First-principles data

Co2Al9 [P21/c]
functional: DFT (PBE)
density of states N(E) averaged over approximately E_F ± 0.4 eV: 0.274 states/eV per atom

ordered AlP0.75As0.25 [Cm, No. 8]
functional: PET-OMat-S (machine-learned potential)
compression modulus: 79 GPa

Bi3LaO8 [Cm, No. 8], ε_biax = +1.5% in the (100) plane
functional: HSE06@PBE
computed band gap: 1.83 eV

nickel (Ni) [Im-3m, No. 229]
functional: DFT (PBEsol)
density of states N(E) averaged over approximately E_F ± 0.2 eV: 1.674 states/eV per atom
average electron speed at the Fermi level: 2.650 10⁵ m/s
spin polarization near the Fermi level: -62.63 %
largest local spin magnetic moment μ_spin: 0.552 Bohr magnetons
experiment: Ni (Fm-3m): ordered moment = 0.62 μB (for Ni, neutron scattering)

V2MoO8, sheet, +0.5% uniaxial strain along a shortest lattice vector
functional: DFT (PBE)
remark: doubtful
E_vac − E_VBM: 8.40 eV

Ge2HfSi2Ti [F222, No. 22], ε_biax = +1.2% in the (001) plane
functional: DFT (r2SCAN)
density of states N(E) averaged over approximately E_F ± 0.2 eV: 0.330 states/eV per atom
energy relative to the unstrained structure: 3.474 meV/atom
average in-plane stress (tensile positive): 2.824 GPa

IK3Mo2O7 [P63/mmc, No. 194], with the lattice vectors of K3Mo2O7Br
functional: DFT (PBEsol)
static k value: 9.1

indium(III) antimonide (InSb)
functional: DFT (r2SCAN)
compression modulus: 43 GPa
experiment: bulk modulus = 46.5 GPa (300 K, from single-crystal elastic constants)

cubic BaTiO3 [Pm-3m]
functional: DFT (r2SCAN)
unit-cell edge length a: 3.994 Å
volumetric mass density: 6.077 g/cm3
average nearest-neighbor distance: 2.162 Å
distance from barium to the closest atom in its first coordination shell: 2.824 Å
largest Ba–ligand distance in the first coordination shell: 2.824 Å
experiment: a = 4.005 Å (cubic perovskite, above 120 C), density = 6 g/cm³ (cubic perovskite, approximate)

ordered LiCl0.8Br0.2 [Immm, No. 71], ε_biax = -1.2% in the (010) plane
functional: DFT (PBEsol)
average volume per atom: 16.7 Å^3/atom

Fe2Ni [C2/m, No. 12], ε_biax = -1% in the (001) plane
functional: DFT (PBEsol)
magnetization M: 1.75 Bohr magnetons per atom

MoSSe3W [Cm, No. 8], ε_biax = -1.6% in the (100) plane
functional: PBE+D3(BJ)
unit-cell edge length a: 26.05 Å
cell parameter along the b axis: 3.194 Å
c lattice constant: 5.527 Å
volumetric mass density: 8.108 g/cm3
average nearest-neighbor distance: 2.477 Å
distance from molybdenum to the closest atom in its first coordination shell: 2.399 Å

HfZr4CN4 [R-3m], +1.5% uniaxial strain along [0001]
functional: DFT (LDA)
unit-cell edge length a: 3.198 Å
c lattice constant: 39.94 Å
volumetric mass density: 8.609 g/cm3
average nearest-neighbor distance: 2.261 Å
distance from hafnium to the closest atom in its first coordination shell: 2.239 Å
largest Hf–ligand distance in the first coordination shell: 2.239 Å

BiRh [P63/mmc, No. 194], with the lattice vectors of PtBi
functional: DFT (PBE)
basal-plane ρλ: 8.823 10⁻¹⁶ Ω m²
ρλ product along [001]: 9.960 10⁻¹⁶ Ω m²

Bi2GeTe4, 2D form, strained -0.5% along both in-plane axes
functional: DFT (r2SCAN)
remark: doubtful
E_vac − E_VBM: 4.67 eV

BaO9Sr2Ti3 [P-3m1, No. 164], (0001) biaxial strain, ε_∥ = +2.25%, ε_⊥ = 0
functional: hybrid DFT (HSE06)
computed band gap: 3.06 eV

MoSeTe [Imm2, No. 44], Imm2 atomic arrangement with 55% mixed pairs
functional: rev-vdW-DF2
formation energy: -0.46 eV/atom

Au2In3Pd [R3m, No. 160], external pressure of 8 GPa
functional: DFT (r2SCAN)
computed band gap: 0.00 eV

Se4TaV [P-6m2, No. 187], ε_biax = -1% in the (0001) plane
functional: DFT (r2SCAN)
density of states N(E) averaged over approximately E_F ± 0.2 eV: 0.414 states/eV per atom
spin polarization near the Fermi level: 5.11 %
largest local spin magnetic moment μ_spin: 1.123 Bohr magnetons

ordered AlP0.6As0.4 [I-4m2, No. 119], ε_biax = -2.25% in the (110) plane
functional: GFN1-xTB (tight binding)
energy relative to the unstrained structure: 6.697 meV/atom
average in-plane stress (tensile positive): -2.290 GPa

AgPt7 [Fm-3m]
functional: DFT (PBE)
remark: doubtful
density of states N(E) averaged over approximately E_F ± 0.2 eV: 1.246 states/eV per atom

low quartz (silicon dioxide), ε_biax = +0.5% in the (0001) plane
functional: DFT (LDA)
effective mass of electrons: 0.50 m_0
experiment: SiO2 (amorphous): electron mass = 0.5 m_e (film, tunnelling effective mass, thermally grown thin oxide, Fowler-Nordheim tunnelling)

H3HfV [Cmcm, No. 63]
functional: optB88-vdW
remark: doubtful: it includes the strain energy of another functional's geometry
formation energy: -0.24 eV/atom

RbS2VO7 [P1]
functional: PBE+U
magnetization M: 0.18 Bohr magnetons per atom